First-principles data

As measured, unstrained W0.5Mo0.5S2 (alloy, P63/mmc) has a smallest direct gap of 1.92 eV (80 K, reflectance). ordered W0.5Mo0.5S2 (Pm) ((001)-plane biaxial strain: +0.75%) was studied in GW (G₀W₀@PBEsol), where its calculated smallest direct gap equals 2.037 eV.
TaNbMo2O11 (R3m) was studied in PBE+D3(BJ), where its formation energy equals -2.33 eV per atom.
Within HSEsol, ScGe2SbSe5 (P3m1) is found to have a calculated band gap of 0.87 eV.
ordered W0.25Mo0.75S2 (Imm2) (+1.5% uniaxial deformation along [100]) was studied in LDA, where its calculated band gap equals 0.71 eV.
Within SevenNet-l3i5 (machine-learned potential), Ge3Si11 (R3m) is found to have a lowest optical phonon at the zone centre (negative if imaginary) of 49.13 cm⁻¹.
Within HSE06@PBE, InGa2AlO6 (R3) is found to have a calculated band gap of 4.32 eV.
Within PBEsol, Pb2HfNbO6 (P4/mmm) ((001)-plane biaxial strain: +0.75%) is found to have a lattice constant a of 4.102 Å, a lattice constant c of 8.118 Å, a density of 9.505 g/cm³, a mean distance to the nearest neighbour of 2.199 Å, a shortest distance from Hf to its first shell of neighbours of 2.051 Å and a longest distance from Hf to its first shell of neighbours of 2.065 Å.
Measurements on unstrained WO3 (Pm-3m) find a = 3.772 Å (powder). Measurements on unstrained WO3 (monoclinic, P21/c) find a density of 7.2 g/cm³. Within PBE, WO3 (Pm-3m) (-1.5% uniaxial strain along [111]) is found to have a lattice constant a of 3.818 Å, a density of 6.920 g/cm³, a mean distance to the nearest neighbour of 1.909 Å, a shortest distance from O to its first shell of neighbours of 1.909 Å, a longest distance from O to its first shell of neighbours of 1.909 Å and a mean transverse strain of 0.550 %.
Within r2SCAN, SrPd2As2 (I4/mmm) (at p = 2 GPa) is found to have a lowest optical phonon at the zone centre (negative if imaginary) of 40.20 cm⁻¹.
Ba2HfRuO6 (P4/mmm) ((001)-plane biaxial strain: +1.6%) was studied in HSE03 (remark: not the ground state; doubtful: the k-mesh, or the interpolation on it, may be too coarse), where its largest spin moment on one atom equals 1.575 μB.
Zr3Fe2Sb3P (P63/mcm) was studied in PBE, where its formation energy equals -0.45 eV per atom.
Ni3Au2Cd3 (Pmmm) (-0.8% biaxial strain in the (001) plane) was studied in PBEsol, where its density of states within about 0.2 eV of the Fermi level equals 0.426 states/eV per atom.